First-principles data

cadmium gallium sulfide [#111]
functional: PBEsol
remark: without LO-TO splitting
highest zone-center phonon: 344 cm⁻¹
lab value: CdGa2S4 (I-4): highest zone-centre phonon = 367 cm⁻¹ (infrared reflectivity)

La3ZnIn2 [#123], ε_biax = +1.5% in the (001) plane
functional: HSE06
remark: without LO-TO splitting
highest zone-center phonon: 113 cm⁻¹

zirconium(IV) selenide [#61]
functional: r2SCAN
remark: without LO-TO splitting
highest zone-center phonon: 264 cm⁻¹

MgYSn2 [#139]
functional: PET-OMat-S (machine-learned potential)
remark: without LO-TO splitting
highest zone-center phonon: 217 cm⁻¹

HfSi [Fm-3m]
functional: PBEsol
remark: without LO-TO splitting
highest zone-center phonon: 351 cm⁻¹

Ba2SrWO6 [#225], in the Ba2SrSeO6 lattice
functional: r2SCAN
remark: without LO-TO splitting
highest zone-center phonon: 926 cm⁻¹

TaNbV3 [Cm], at 6 GPa
functional: SevenNet-0 (machine-learned potential)
remark: without LO-TO splitting
highest zone-center phonon: 234 cm⁻¹

anti-K2NiF4-type K4OBr2
functional: r2SCAN
remark: without LO-TO splitting
highest zone-center phonon: 289 cm⁻¹

AgAlSiSe4 [#82], uniaxial strain ε = -2% along [001]
functional: r2SCAN
remark: without LO-TO splitting
highest zone-center phonon: 412 cm⁻¹

VGa [Cmcm]
functional: r2SCAN
remark: without LO-TO splitting
highest zone-center phonon: 320 cm⁻¹

ScCoAl5 [#123]
functional: PBEsol
remark: without LO-TO splitting
highest zone-center phonon: 383 cm⁻¹

KMoCl6 [#148]
functional: vdW-DF
remark: without LO-TO splitting
highest zone-center phonon: 343 cm⁻¹

chalcopyrite magnesium silicon arsenide, pressurized to 0.5 GPa
functional: r2SCAN+D3(BJ)-ATM
remark: without LO-TO splitting
highest zone-center phonon: 401 cm⁻¹

ordered Mg0.4Cd0.6S [#44], ε_biax = +1% in the (100) plane
functional: r2SCAN
remark: without LO-TO splitting
highest zone-center phonon: 348 cm⁻¹

RbBrF2 [#194], ε_biax = -1% in the (0001) plane
functional: HSE06
remark: without LO-TO splitting
highest zone-center phonon: 513 cm⁻¹

AgCuAl2 [#119]
functional: GAM
remark: without LO-TO splitting
highest zone-center phonon: 328 cm⁻¹